DFT results

Compound  Space group  System  Theory  Remark  Result  measured
PbGe<sub>2</sub>Se<sub>3</sub>  #63  -  GGA-PBEsol  -  ΔH<sub>f</sub> -0.2 eV per atom  -
Cr<sub>2</sub>Ti  -  (10-10) film, thickness ~8 Å, Mn replacing the outermost Cr atoms  r²SCAN  doubtful  net magnetization 0.3 Bohr magnetons per atom  -
alpha-V<sub>2</sub>Cu<sub>3</sub>O<sub>8</sub>  -  Be replacing Cu (Be<sub>Cu</sub>) (5-fold site), site fraction 1/6  r2SCAN+D3(BJ)-ATM  -  substitution energy E<sub>sub</sub> -3.4 eV  -
IrMnHf<sub>2</sub> (110) surface  #123  11.2 Å thick film  LDA  doubtful: it includes the strain energy of another functional's geometry  E<sub>surf</sub> 2.8 J m⁻²  -
Cr<sub>4</sub>TaSc  #216  Ti replacing Sc (Ti<sub>Sc</sub>), site fraction 1/4  GGA-PBEsol  -  mean density of states in a window of roughly ±0.4 eV centred on E<sub>F</sub> 0.640 states/eV per atom  -
TaZr<sub>4</sub>C<sub>4</sub> (100) surface  #87  10.9 Å thick film  HISS  -  mean density of states in a window of roughly ±0.2 eV centred on E<sub>F</sub> 0.340 states/eV per atom  -
Zn<sub>3</sub>Au<sub>9</sub>La  #2  neutral La on the Au site (La<sub>Au</sub>) (12-fold site), relative to the pure elements, supercell of 26 atoms  r²SCAN  -  E<sub>f</sub> -0.3 eV  -
Au<sub>2</sub>Pd<sub>2</sub>V  #139  -  optB88-vdW  doubtful: it includes the strain energy of another functional's geometry  ΔH<sub>f</sub> -0.2 eV per atom  -
NiSn  P6/mmm  -  r²SCAN  -  calculated bandgap energy 0.0 eV  -
NbZrSi<sub>2</sub>As<sub>2</sub>  #99  W replacing Zr (W<sub>Zr</sub>), site fraction 1/4  PET-MAD-S 1.6 (machine-learned potential)  -  substitution energy E<sub>sub</sub> 2.1 eV  -
GaNi<sub>2</sub>S<sub>3</sub>  #9  -  r²SCAN  -  unit-cell parameter a 6.336 angstrom; b 10.89 angstrom; unit-cell parameter c 6.267 angstrom  -
TlThTe<sub>2</sub>Br (010) surface  #11  8.9 Å thick film  N12  doubtful: it includes the strain energy of another functional's geometry  E<sub>surf</sub> 0.3 J m⁻²  -
Pt<sub>2</sub>IrY<sub>3</sub>Mg<sub>3</sub> (10-10) surface  #189  6.3 Å thick film  r²SCAN  -  avg. NN distance r<sub>NN</sub> 2.744 angstrom; film thickness t from the outermost nuclear positions 4.819 angstrom; shortest interatomic distance 2.648 angstrom  -
HfTa2Nb5N8  P1  neutral N vacancy (site 7 of 8), 32-atom cell  SCAN+rVV10  -  mean density of states in a window of roughly ±0.4 eV centred on E<sub>F</sub> 0.359 states/eV per atom  -
ZnGaInO<sub>4</sub>  #160  Nb replacing Zn (Nb<sub>Zn</sub>), site fraction 1/4  TASK  doubtful: the moment doesn't fit the electron count, so bands are partly filled on this k-mesh  calculated max. energy gap near E<sub>F</sub> 2.803 eV; calculated gap between the highest occupied and lowest unoccupied levels 0.000 eV  undoped ZnGaInO4 (R-3m): band gap = 3.27 eV (powder, optical gap)
Sr2NiO3Cl  -  (100) film, about 8 Å thick, with Co for the outermost Ni  HSE  -  ionisation energy 5.8 eV  -
HfNbAu  P4/nmm  -  r²SCAN  -  unit-cell parameter a 3.452 angstrom; unit-cell parameter c 9.459 angstrom  -
HgBeS<sub>2</sub>  #115  Al replacing Be (Al<sub>Be</sub>), site fraction 1/8  GGA-PBEsol  -  substitution energy E<sub>sub</sub> 0.7 eV  -
RuCa<sub>2</sub>H<sub>6</sub> (111) surface  #225  12.3 Å thick film  HSE12s  -  ionisation energy 4.9 eV  -
β-Nb<sub>2</sub>C  -  N replacing C (N<sub>C</sub>) (site 2 of 2), site fraction 1/9  r2SCAN+SOC  -  substitution energy E<sub>sub</sub> -1.5 eV  -
Ni<sub>2</sub>Co<sub>3</sub>Ru<sub>2</sub> (11-20) surface  #160  6.4 Å thick film  r²SCAN  -  work function Φ 4.4 eV  -
AlCuPt<sub>2</sub>  #123  As replacing Al (As<sub>Al</sub>), site fraction 1/8  r²SCAN  -  substitution energy E<sub>sub</sub> 2.9 eV  -
CuNi<sub>14</sub>Cr  #123  neutral Ni monovacancy (V<sub>Ni</sub>) (site 2 of 5), cell size N<sub>atoms</sub> = 32  GGA-PBEsol  -  average nearest-neighbor outward relaxation at the defect site -0.024 angstrom; largest displacement of a host atom 0.037 angstrom  -
Ti8In  I4/mmm  (100) surface, 13.3 Å film  r²SCAN  -  mean density of states in a window of roughly ±0.2 eV centred on E<sub>F</sub> 1.362 states/eV per atom  -
Al<sub>3</sub>Cu<sub>2</sub>NiY<sub>3</sub>  #157  neutral Cu interstitial (Cu<sub>i</sub>), cell size N<sub>atoms</sub> = 27  r2SCAN+SOC  -  mean density of states in a window of roughly ±0.4 eV centred on E<sub>F</sub> 0.584 states/eV per atom  -
CrMnYSi<sub>2</sub>  #119  -  r²SCAN  -  unit-cell parameter a 4.009 angstrom; unit-cell parameter c 10.50 angstrom  -
CsBr2  I4/mmm  (110) surface, 3.4 Å film  GGA-PBEsol  -  E<sub>surf</sub> 0.1 J m⁻²  -
InAg<sub>2</sub>Er  #225  -  r²SCAN  -  ΔH<sub>f</sub> -0.4 eV per atom  -
rhombohedral graphite (C)  -  substitutional Li impurity (Li<sub>C</sub>), site fraction 1/64  r2SCAN+rVV10  doubtful: the cell's symmetry or starting geometry may have kept it from a lower structure  total spin moment per cell 3 μB; largest atomic spin magnetic moment 0.377 μB  -
Sc3Pd2Al2Ga2  Pm  -  r²SCAN  -  density ρ 5.676 g/cm^3; avg. NN distance r<sub>NN</sub> 2.660 angstrom; b 4.023 angstrom; unit-cell parameter c 6.745 angstrom; interaxial angle β in the conventional cell 119.6 deg; Ga–neighbour distance averaged over the 4 closest atoms 2.653 angstrom  -
Ir<sub>2</sub>Nb<sub>2</sub>Mg  #127  W replacing Nb (W<sub>Nb</sub>), site fraction 1/12  r²SCAN  -  mean density of states in a window of roughly ±0.4 eV centred on E<sub>F</sub> 0.585 states/eV per atom  -
TiZrSi  #157  -  r²SCAN  -  unit-cell parameter a 7.031 angstrom; unit-cell parameter c 3.703 angstrom  -